compound & symmetry & system & expt. & theory & cell volume per atom [Å3/atom] \\
\hline
stannous chloride & Pm & - & SnCl2 (Pnma): volume = 26.49 Å³/atom (diffraction) & r2SCAN+rVV10 & 26 \\
marcasite iron(II) disulfide & - & spin polarisation off & FeS2 (Pnnm): volume = 13.61 Å³/atom (diffraction) & r²SCAN & 13 \\
vanadium dioxide & Imma & spin polarisation off & VO2 (P21/c): volume = 9.79 Å³/atom (diffraction) & r²SCAN & 10 \\
Na$_{2}$Li$_{2}$PbO$_{4}$ & C2/m & - & - & r²SCAN & 13 \\
CsBe$_{2}$F$_{5}$ & P321 & - & CsBe2F5 (P4132): volume = 15.62 Å³/atom (diffraction) & PBE & 17 \\
Tl$_{2}$TeCl$_{6}$ & P2$_{1}$/c & - & Tl2TeCl6 (Fm-3m): volume = 28.68 Å³/atom (diffraction) & r2SCAN+rVV10 & 28 \\
RbCuCl3 & Pbcn & - & volume = 25.63 Å³/atom (diffraction) & r2SCAN+rVV10 & 25 \\
HfTaCo & Fmmm & - & - & r²SCAN & 16 \\
Sc$_{2}$ZrAs$_{2}$Se$_{2}$ & P6$_{3}$/mmc & - & - & r2SCAN+rVV10 & 24 \\
cotunnite-type urania & - & - & UO2 (Fm-3m): volume = 13.63 Å³/atom (diffraction) & r2SCAN+U & 13 \\
Sr$_{2}$NbMoO$_{6}$ & C2 & - & - & r²SCAN & 13 \\
K$_{2}$P$_{4}$O$_{11}$ & P1 & - & - & r²SCAN & 16 \\